DFT results

When a neutral vanadium-on-Mo antisite defect in a sheet of MoVS4 (molybdenum vanadium sulfide) (36-atom supercell) is calculated with LDA, the WF is 6.18 eV.

We ran vdW-DF3-opt2 on the (101) surface of intermetallic YCu4Al2 (I4/mmm) (11.9-Å-thick slab) and found that its computed band gap E_g is 0.00 eV.

We ran rMGGAC on the Re(Mg) defect (site 1 of 2) in Mg2SiO4 (P-3m1) (1 in every 8 substituted) and found that its M_tot per cell is 1.007 Bohr magnetons and its max. atomic spin moment m_s is 0.817 Bohr magnetons.

When the V(Ge)[0] defect in Cu2HgGeSe2Te2 (Fmm2) (32-atom supercell) is calculated with HSE12s, the DOS near E_F (about ±0.4 eV) is 0.365 states/eV per atom.

We ran r²SCAN on a (100) thin film of YPdBC (slab thickness of about 9 Å, surface indexed in the ordered cell) and found that its WF is 3.61 eV.

When a neutral Ga interstitial in Ga4NAs3 (Amm2) (32-atom cell, from the pure elements) is calculated with r²SCAN, the E_form is 0.68 eV.

When Pt2Al3 (P-3m1) is calculated with vdW-DF2, the DOS near E_F (about ±0.4 eV) is 0.215 states/eV per atom.

We ran r²SCAN on intermetallic PdHg (P213) and found that its volume is 18.1 A^3/atom. Experimentally, PdHg (P4/mmm) has a volume of 16.95 Å³/atom (diffraction).

When the (11-20) surface of BaOsF6 (barium osmium fluoride) (R-3m) (7.5-Å-thick slab) is calculated with r2SCAN+rVV10, the magnetic moment is 0.25 Bohr magnetons per atom.

We ran WC on intermetallic Zr2VCo2Cu (C2/m) (remark: doubtful: it includes the strain energy of another functional's geometry) and found that its mixing enthalpy with respect to R-3m Zr2VCo3 and R-3m Zr2VCu3 is 20.04 meV/atom.

When the V(Ga)[0] defect (6-fold site) in Pt6Ga8Si (platinum gallium silicide) (R-3) (30-atom supercell) is calculated with r2SCAN+SOC, the DOS near E_F (about ±0.4 eV) is 0.215 states/eV per atom.

When In2Al2PSbAs2 (Cmm2) is calculated with HSE06, the ΔE_f is -0.40 eV per atom.

When the (001) surface of TiAl2 (Pmmn) (8.4 Å film) is calculated with r²SCAN, the γ_surf is 1.57 J/m2.

We ran r2SCAN+D3(BJ) on the P(S) defect (site 3 of 5) in a sheet of Mo3S5Te (1 in every 15 substituted) (remark: doubtful) and found that its conduction band minimum below the vacuum level is 5.13 eV.

We ran PBEsol on the V(Te)[0] defect in Sc2BiTe (scandium bismuth telluride) (R3m) (28-atom supercell) and found that its DOS near E_F (about ±0.4 eV) is 0.691 states/eV per atom.

When the (001) surface of intermetallic CoCu2 (I4/mmm) (11.0-Å-thick slab) is calculated with PET-OMat-S (machine-learned potential), the γ_surf is 1.59 J/m2.

When Hf4TaNb3N8 (hafnium tantalum niobium nitride) (Pm) is calculated with HSE06, the DOS near E_F (about ±0.4 eV) is 0.176 states/eV per atom.

When the P(Se) defect (site 2 of 2) in Hg4SSe3 (Pmn21) (1 in every 12 substituted) is calculated with PBEsol, the substitution energy is 1.20 eV.

When intermetallic MoNi2Zn (P4/mmm) is calculated with PET-OMat-S (machine-learned potential), the K_0 is 186 GPa.

We ran HSE06 on the V(Cu)[0] defect (4-fold site) in SrCu7O12 (strontium copper oxide) (Im-3) (40-atom cell, chemical potentials of the pure elements) (remark: doubtful: it includes the strain energy of another functional's geometry) and found that its E_form is 6.39 eV.

When the Ca(Ti) defect (6-fold site) in epsilon-TiO (1 in every 18 substituted) is calculated with r²SCAN, the substitution energy is 0.82 eV.

When the (110) surface of intermetallic W2PtPd3 (Pmm2) (9.0-Å-thick slab) is calculated with PET-MAD-S 1.6 (machine-learned potential), the γ_surf is 2.09 J/m2.

We ran r²SCAN on the V(Sb)[0] defect (site 1 of 2) in a sheet of Sb3Se4 (28-atom supercell) and found that its DOS near E_F (about ±0.4 eV) is 0.188 states/eV per atom.

We ran v2-sregTM on intermetallic Cr3Mn4 (I4/mmm) and found that its DOS near E_F (about ±0.2 eV) is 1.177 states/eV per atom.

We ran HSEsol on the (11-20) surface of MgSnO3 (magnesium tin oxide) (R3c) (10.5-Å-thick slab) and found that its computed band gap E_g is 2.71 eV. When MgSnO3 (phase not stated) is measured, the optical gap is 3.38 eV (film, direct allowed, spray-deposited from 1:1 Mg:Sn solution, annealed at 500 C, Tauc plot).

When Zr4AuAs (zirconium gold arsenide) (P4/mcc) is calculated with r²SCAN, the lattice constant a is 6.661 Å and the cell length c is 5.545 Å.

When the O(i)[0] defect in MnPt3O6 (manganese platinum oxide) (Cmmm) (30-atom supercell) is calculated with HSEsol (remark: not the ground state), the computed largest spacing between adjacent energy levels near the Fermi level is 1.053 eV, the computed E_gap (HOMO-LUMO) is 1.053 eV, the M_tot per cell is 15 Bohr magnetons and the max. atomic spin moment m_s is 4.382 Bohr magnetons.

We ran r²SCAN on the (11-20) surface of CdHg3Se2Te2 (R3m) (8.9-Å-thick slab) and found that its valence band maximum below the vacuum level is 5.39 eV.

We ran r2SCAN+SOC on a neutral Au vacancy (site 1 of 3) in Sr2Au4Ge3As (P-4m2) (30-atom cell, from the pure elements) and found that its E_form is 0.89 eV.

When intermetallic LiScPdSn (F-43m) is calculated with PBEsol+DMFT, the maximum PM-phase persistent d-shell moment is 0.008 Bohr magnetons and the max. d-shell μ_inst is 0.724 Bohr magnetons.

We ran HSEsol on Pt substituting for Nb (site 2 of 2) in NbIr (Pmma) (1 in 12) and found that its DOS near E_F (about ±0.4 eV) is 0.534 states/eV per atom.

We ran r2SCAN+SOC on the (100) surface of orthorhombic CrB (7.2-Å-thick slab) (remark: doubtful) and found that its DOS near E_F (about ±0.2 eV) is 0.783 states/eV per atom, its max. atomic spin moment m_s is 2.812 Bohr magnetons and its max. abs. orbital moment on a single atom is 0.011 Bohr magnetons.